{"compound": "Na₂SiMoN₄", "space_group": "I4̄, no. 82", "system": "ε_biax = +4.5% in the (001) plane, all other strains zero", "method": "r2SCAN meta-GGA", "effective mass of electrons [m0]": 1.19}
{"compound": "FeLu₂LiO₆", "space_group": "R3̄, no. 148", "system": "120° spin-spiral state", "method": "r2SCAN meta-GGA", "magnetic moment [μB/atom]": 0.00}
{"compound": "zinc sulfide", "space_group": "P6₃mc, no. 186", "system": "under 7.5 GPa pressure", "measured": "ZnS (phase not stated) at ambient pressure: electron mass 0.28 m_e (300 K)", "method": "DFT (PBEsol)", "effective mass of electrons [m0]": 0.18}
{"compound": "Mg2CuF8", "space_group": "C2/m", "method": "DFT (PBEsol)", "largest on-site spin moment [μ_B]": 0.489}
{"compound": "Hf6SnBi2", "space_group": "P-62m", "system": "P-62m order with 50% unlike pairs", "method": "HSE06 hybrid DFT", "theoretical band gap Eg [eV]": 0.00}
{"compound": "Sn2HfPbO6", "space_group": "P4mm", "method": "r2SCAN meta-GGA", "D_calc [g/cm^3]": 8.580, "mean NN distance [Å]": 2.124, "lattice parameter a [Å]": 4.103, "c [Å]": 8.268, "average of the 5 shortest interatomic distances from the Hf site [Å]": 2.051}
{"compound": "ZnPb₆STe₆", "space_group": "R3m, no. 160", "method": "GFN1-xTB (tight binding)", "volume per atom [Å^3/atom]": 28.2}
{"compound": "Ta₂ZrHfN₄", "space_group": "R3m, no. 160", "method": "PET-OMat-S (machine-learned potential)", "formation energy [eV/atom]": -1.37}
{"compound": "SnHf₂S₅Se", "space_group": "P3m1, no. 156", "system": "(0001) in-plane biaxial strain of +1.5%", "method": "r2SCAN+D3(BJ)", "effective mass of electrons [m0]": 0.56}
{"compound": "Sn₂InAu₉", "space_group": "P6̄m2, no. 187", "system": "(0001) in-plane biaxial strain of -3%", "method": "r2SCAN meta-GGA", "volume per atom [Å^3/atom]": 20.4}
{"compound": "wolframite-type scandium niobate", "space_group": "P2/c, no. 13", "method": "MACE-MPA-0 (machine-learned potential)", "formation energy [eV/atom]": -3.19}
{"compound": "Pt₇Ta", "space_group": "C2/m, no. 12", "method": "r2SCAN meta-GGA", "formation energy [eV/atom]": -0.44}
{"compound": "Pb₄S₂SeTe", "space_group": "R3m, no. 160", "system": "R3m-type order, 10% pairs of dissimilar atoms", "method": "DFT (PBEsol)", "remark": "doubtful: the gap is so narrow that the bands may be inverted", "reciprocal of the direction-averaged inverse hole effective mass [m0]": 0.126}
{"compound": "Pb₄SSeTe₂", "space_group": "Pmm2, no. 25", "method": "PET-OMAD-S (machine-learned potential)", "volume per atom [Å^3/atom]": 30.3}
{"compound": "InZn₂Sc₃", "space_group": "P4/mmm, no. 123", "method": "DFT (PBEsol)", "elastic constant C33 [GPa]": 104.5, "elastic constant C44 [GPa]": 71.92, "ν_VRH": 0.268, "longitudinal wave speed cL in a polycrystal [km/s]": 5.053, "S-wave velocity of the polycrystalline material [km/s]": 2.846, "elastic-constant Debye temperature TD [K]": 352.1}
{"compound": "C4H4Cl2", "space_group": "P-1", "system": "at 1.5 GPa", "method": "rSCAN", "effective mass of electrons [m0]": 1.09}
{"compound": "C₃F₆", "space_group": "P1̄, no. 2", "method": "rVV10", "volume per atom [Å^3/atom]": 12.3}
{"compound": "Al₂Ga₃N₄P", "space_group": "R3m, no. 160", "system": "+2.4% uniaxial strain parallel to [0001]", "method": "r2SCAN meta-GGA", "volume per atom [Å^3/atom]": 12.7}
{"compound": "Au₃Hf₅", "space_group": "P4/mmm, no. 123", "method": "r2SCAN meta-GGA", "lattice parameter a [Å]": 3.231, "c [Å]": 15.25, "D_calc [g/cm^3]": 15.47, "mean NN distance [Å]": 2.935, "shortest Hf–neighbor distance in the first coordination shell [Å]": 2.907, "longest Hf bond length in the first coordination shell [Å]": 3.231}
{"compound": "Co₅W", "space_group": "Cmmm, no. 65", "method": "r2SCAN meta-GGA", "magnetic moment [μB/atom]": 0.94}
{"compound": "ordered IrAl₀.₅In₀.₅", "space_group": "P3̄m1, no. 164", "method": "MACE-MPA-0 (machine-learned potential)", "lowest Γ-point phonon frequency excluding acoustic modes (imaginary reported as negative) [cm-1]": 55.50}
{"compound": "C₂₆H₁₈Se₂", "space_group": "P1̄, no. 2", "measured": "volume 11.06 Å³/atom (292 K, diffraction)", "method": "r2SCAN+D3(BJ)", "volume per atom [Å^3/atom]": 10.4}
{"compound": "Ni4InSn2Sb", "space_group": "Pmm2", "method": "PET-OMat-S (machine-learned potential)", "VRH shear modulus G [GPa]": 36.75, "Young's modulus (Voigt–Reuss–Hill average) [GPa]": 98.73, "ν_VRH": 0.343, "longitudinal wave speed cL in a polycrystal [km/s]": 4.178, "S-wave velocity of the polycrystalline material [km/s]": 2.041, "elastic-constant Debye temperature TD [K]": 267.2}
{"compound": "NaCl-type yttrium arsenide", "method": "SCAN+rVV10", "D(E) averaged from about 0.2 eV below to about 0.2 eV above EF [states/eV per atom]": 0.083}